First-principles data

nitratine (NaNO3) (R-3c), -1.5% biaxial strain in the (11-20) plane / PET-OMAD-S (machine-learned potential) / strain energy 0.993 meV/atom / mean in-plane stress (negative in compression) -0.866 GPa
Zr2CN (R-3m) / PBEsol / mean atomic volume 12.3 Å³/atom
orthorhombic Pd3 Zn2 (Fmmm) / PET-OMAD-S (machine-learned potential) / isotropic shear modulus μ (Hill approximation) 51.25 GPa / VRH Young's modulus 139.1 GPa / frequency of the highest optical mode at Γ in the computed cell 227.6 1/cm / Poisson's ratio (Voigt–Reuss–Hill average) 0.357 / isotropic aggregate VP 4.623 km s⁻¹ / speed of sound (shear waves, polycrystal) 2.180 km s⁻¹
monoclinic Co2 Ge1 Si1 (P2_1) / HSE06 (remark: doubtful: the step to a band edge, which was taken from another method's bands, may not hold here) / calculated E_gap 0.00 eV
WMoS4 (P-6m2), +1.5% uniaxial strain along [0001] / r²SCAN+D3(BJ) / mean atomic volume 18.2 Å³/atom
TiBiSc2O6 (R32), at 2 GPa / r2SCAN (remark: doubtful) / mean density of states in a window of roughly ±0.2 eV centred on EF 0.152 states/eV per atom / DOS spin polarization near EF 94.80 %
hexagonal WSi2 (P6222) / SevenNet-l3i5 (machine-learned potential) / mean atomic volume 13.7 Å³/atom [measured: WSi2 (I4/mmm): volume 13.48 Å³/atom (diffraction)]
monoclinic Al4 Se3 Te3 (P2/m) / SevenNet-l3i5 (machine-learned potential) (remark: doubtful: it includes the strain energy of another functional's geometry) / ΔHf -0.57 eV atom⁻¹
Ga2PAs (P3m1) / r²SCAN+D3(BJ) (remark: doubtful: it includes the strain energy of another functional's geometry) / ΔHf -0.46 eV atom⁻¹
trigonal Mg1 S2 Se1 Zn2 (P3m1), -1.5% (0001) biaxial strain / vdW-DF-C09 / strain energy 3.606 meV/atom / mean in-plane stress (negative in compression) -1.885 GPa
CdTi4P4S (I4/mmm), at 16 GPa / PBEsol / mean density of states in a window of roughly ±0.2 eV centred on EF 0.572 states/eV per atom
tetragonal Ca2 O6 Sn1 Ti1 (P4/mmm) / PBEsol+U (remark: doubtful) / effective mass of electrons 0.71 mₑ
wurtzite ZnO (P6_3mc), +2.4% strain along [0001], no Poisson relaxation / r2SCAN (remark: without LO-TO splitting) / highest optical phonon frequency at Γ 531 1/cm [measured: ZnO (P63mc): highest zone-centre phonon 552 cm⁻¹ (the silent B1 mode, at 10 K, by inelastic neutron scattering, on a single crystal)]
bcc Fe / MEAM (force field) / mean atomic volume 11.7 Å³/atom [measured: volume 11.84 Å³/atom (diffraction)]
wurtzite InAs / PBE / isotropic shear modulus μ (Hill approximation) 24.86 GPa / VRH Young's modulus 63.87 GPa / elastic stiffness c11 85.44 GPa / elastic stiffness c12 36.15 GPa / elastic stiffness c13 25.75 GPa / elastic stiffness c33 99.33 GPa [measured: InAs (F-43m): shear modulus 28 GPa, Young's modulus 74 GPa]
rhombohedral B4 Ga1 N5 (R3m) / SevenNet-0 (machine-learned potential) / mean atomic volume 6.9 Å³/atom
AgTaW2 (Cmm2) / PET-OMat-S (machine-learned potential) / ΔHf 0.22 eV atom⁻¹
cubic ZrO2 (Fm-3m) / LDA / mean atomic volume 10.7 Å³/atom [measured: volume 11.34 Å³/atom (diffraction)]
tetragonal Lu1 O6 Pb2 Ta1 (P4/mmm) / PBEsol / mean atomic volume 14.2 Å³/atom
orthorhombic Mg2 S4 Sn1 (Pnma), +1.2% [010] uniaxial strain / PBE / effective mass of electrons 0.28 mₑ
rhombohedral Ge1 Se2 Sn1 (R3m) / PET-OMAD-S (machine-learned potential) (remark: without LO-TO splitting) / highest optical phonon frequency at Γ 182 1/cm
Ni2SeTe, sheet / PBE (remark: doubtful) / WF 4.94 eV
SiC2 (P-3m1), +0.5% biaxial strain in the (0001) plane / PBEsol (remark: doubtful: the gap is so narrow that the bands may be crossed or inverted) / calculated E_gap 0.11 eV
cubic Co1 Cu2 Ga1 (Fm-3m) / MACE-MPA-0 (machine-learned potential) / ΔHf 0.05 eV atom⁻¹